Calculations on Ti$_{10}$B$_5$CSi$_4$ (space group Pm) (under uniaxial strain of -0.5% in the [100] direction) with r2SCAN meta-GGA yield a volume of 13 Å³ per atom.
With r²SCANh, we obtain for C16H12Te2 (space group P21) a calculated smallest direct gap of 2.771 eV.
With PBEsol+SOC, we obtain for LaFeO$_3$ (space group R$\bar{3}$c) a density of states within about 0.2 eV of the Fermi level of 0.560 states/eV per atom, a largest spin moment on one atom of 2.590 μB and a largest orbital moment on one atom, in size of 0.060 μB. As measured, LaFeO3 (orthorhombic perovskite, Pnma) has an ordered moment of 4.6 μB (for Fe).
With r2SCAN meta-GGA, we obtain for In$_2$Li$_2$SrP$_2$ (space group R$\bar{3}$m) (with the lattice vectors of Na$_2$Li$_2$SrP$_2$) a mean distance to the nearest neighbour of 2.752 Å and a mean distance from the In site to its 11 nearest neighbours of 3.113 Å.
With DFT (PBEsol), we obtain for Y4AuZn (space group P4/mmm) (+2.4% biaxial strain in the (001) plane, other dimensions held) a density of states within about 0.2 eV of the Fermi level of 1.535 states/eV per atom, an energy relative to the unstrained cell of 11.18 meV/atom and a mean in-plane stress, positive in tension of 2.824 GPa.
Calculations on VCu$_3$ (space group Pm$\bar{3}$m) with MACE-MPA-0 (machine-learned potential) yield a formation energy of 0.2 eV per atom.
Calculations on Pt$_2$CuAl$_4$ (space group R$\bar{3}$m) with r2SCAN meta-GGA yield a density of 8.821 g/cm³, a mean distance to the nearest neighbour of 2.541 Å, a lattice constant a of 4.222 Å, a lattice constant c of 20.55 Å and a mean distance from the Pt site to its 11 nearest neighbours of 2.686 Å.
Calculations on As2BaMnO2SrZn2 (space group I4mm) (+0.5% biaxial strain in the (001) plane) with HSE06 hybrid DFT yield a largest spin moment on one atom of 4.465 μB.
With r²SCAN+rVV10, we obtain for C$_{12}$H$_{28}$NiP$_2$Se$_4$ (space group P2$_1$/c) (P = 6 GPa) (remark: doubtful) a mean electron effective mass of 2.10 electron masses.
With r2SCAN meta-GGA, we obtain for Sc$_2$PdSi$_2$ (space group C2/m) (remark: doubtful: the average over energy may be far from the value at the Fermi level itself, and can even change the other way) a density of states within about 0.2 eV of the Fermi level of 0.674 states/eV per atom.
Calculations on SC16 GaAs (space group Pa-3) (+0.8% biaxial strain in the (001) plane) with PET-OMat-S (machine-learned potential) yield an energy relative to the unstrained cell of 1.027 meV/atom and a mean in-plane stress, positive in tension of 0.924 GPa.
Calculations on HfWO4 (space group I41md) with HSE06 hybrid DFT (remark: doubtful) yield a calculated band gap of 0.3 eV.
Calculations on Sr$_4$PbO$_5$ (space group I4/mmm) with r2SCAN meta-GGA yield a hole mass (harmonic mean over directions) of 0.290 m_e.
Calculations on Ca$_2$MgHg$_4$Ga$_3$ (space group P$\bar{4}$m2) with PET-OMat-S (machine-learned potential) yield a lowest optical phonon at the zone centre (negative if imaginary) of 22.78 cm⁻¹.
With MACE-MPA-0 (machine-learned potential), we obtain for SrLaGa$_8$ (space group C2/m) a lowest optical phonon at the zone centre (negative if imaginary) of 25.79 cm⁻¹.
Calculations on cyclohexaselenium (Se) (P = 3 GPa) with PBEsol+D3+SOC yield a hole mass (harmonic mean over directions) of 1.485 m_e. Experimentally, Se (trigonal, P3121) at ambient pressure has a hole mass of 1.4 m_e (density-of-states).
With r2SCAN meta-GGA, we obtain for Li3AsO4 (space group P-43n) a mean electron effective mass of 0.59 electron masses.
With mBJ, we obtain for RhBiSe (space group P213) (at 3 GPa) a calculated smallest direct gap of 0.804 eV.
With DFT-LDA, we obtain for YBi (space group Pm-3m) a volume of 27 Å³ per atom.
Calculations on Sc$_5$Ge$_3$ (space group P6$_3$/mcm) (under uniaxial strain of +0.8% in the [1$\bar{1}$00] direction) with HISS yield a density of states within about 0.4 eV of the Fermi level of 0.398 states/eV per atom, an energy relative to the unstrained cell of 0.833 meV/atom and a uniaxial stress, positive in tension of 1.663 GPa.
With MACE-MPA-0 (machine-learned potential), we obtain for KAuS$_2$O$_8$ (space group P$\bar{1}$) a lowest optical phonon at the zone centre (negative if imaginary) of 54.21 cm⁻¹.
Calculations on Sr$_{12}$Si$_3$GeO$_4$ (space group Pm) with DFT (PBEsol) (remark: doubtful: the gap is so narrow that the bands may be inverted) yield a mean electron effective mass of 0.11 electron masses.
Calculations on NbMnIn (space group P6$_3$/mmc) with DFT (PBEsol) yield a density of 8.758 g/cm³, a mean distance to the nearest neighbour of 2.677 Å, a lattice constant a of 4.585 Å, a lattice constant c of 5.470 Å and a mean distance from the In site to its 11 nearest neighbours of 2.845 Å.
With r2SCAN meta-GGA, we obtain for NiAg8In5 (space group Amm2) (-0.5% biaxial strain in the (001) plane) a lattice constant a of 4.580 Å, a lattice constant b of 3.094 Å, a lattice constant c of 36.55 Å, a density of 9.589 g/cm³, a mean distance to the nearest neighbour of 2.850 Å and a shortest distance from Ni to its first shell of neighbours of 2.853 Å.